Na₂HgO₂ [I4/mmm, tetragonal], Zn substitutional on Na, 1 in 10 by PBE+D4 -> computed widest gap near the Fermi level 1.067 eV, computed gap between filled and empty levels 0.000 eV
titanium(IV) selenide, neutral Se monovacancy in a sheet, 36-atom cell by GFN1-xTB (tight binding) -> computed widest gap near the Fermi level 0.269 eV, computed gap between filled and empty levels 0.000 eV
B1 zinc monoxide, H substitutional on O, 25% H by HSE06+D3(BJ) -> computed widest gap near the Fermi level 2.184 eV, computed gap between filled and empty levels 0.000 eV; vs experiment: undoped ZnO (wurtzite, P63mc): band gap 3.4 eV (300 K)
Sc5InN6 [P-3m1], Sn substituting for In, 1 in 4 by r2SCAN+rVV10 -> computed widest gap near the Fermi level 0.654 eV, computed gap between filled and empty levels 0.000 eV
MgZnO₂ [P3m1, trigonal], Y substitutional on Mg, under -1% of biaxial strain in the (0001) plane, 1 in 9 by PBE -> computed widest gap near the Fermi level 1.591 eV, computed gap between filled and empty levels 0.000 eV; vs experiment: Mg0.5Zn0.5O (alloy): band gap 4.5 eV (film)
diantimony tritelluride, two-dimensional (2D) nanosheet by PBE+D3 -> computed widest gap near the Fermi level 0.638 eV, computed gap between filled and empty levels 0.638 eV
InAlO₃ [R32, rhombohedral] by HSE06 -> computed widest gap near the Fermi level 3.998 eV, computed gap between filled and empty levels 3.998 eV
aluminium thiophosphate [I4̄, tetragonal] by r2SCAN+rVV10 -> computed widest gap near the Fermi level 2.759 eV, computed gap between filled and empty levels 2.759 eV
BGSe [Pc, monoclinic], neutral interstitial Li atom, 24-atom cell by PBEsol+D3 -> computed widest gap near the Fermi level 1.459 eV, computed gap between filled and empty levels 0.000 eV; vs experiment: undoped BaGa4Se7 (Pc): band gap 2.64 eV
MgZn₃O₄ [Pm3̄m, cubic], neutral O monovacancy (next to 6 Zn), 32-atom cell by PBEsol+D3 -> computed widest gap near the Fermi level 1.458 eV, computed gap between filled and empty levels 1.458 eV; vs experiment: MgZn3O4 (alloy, P63mc): band gap 3.83 eV (film, optical absorption)
szomolnokite (H₂FeSO₅) [C2/c, monoclinic], neutral O monovacancy (next to 2 H), 36-atom cell by AM05 (remark: not the ground state) -> computed widest gap near the Fermi level 1.047 eV, computed gap between filled and empty levels 0.000 eV
delafossite AgAlO2 [R-3m] by PBEsol -> computed widest gap near the Fermi level 1.453 eV, computed gap between filled and empty levels 1.453 eV; vs experiment: optical gap 3.6 eV (powder, diffuse reflectance)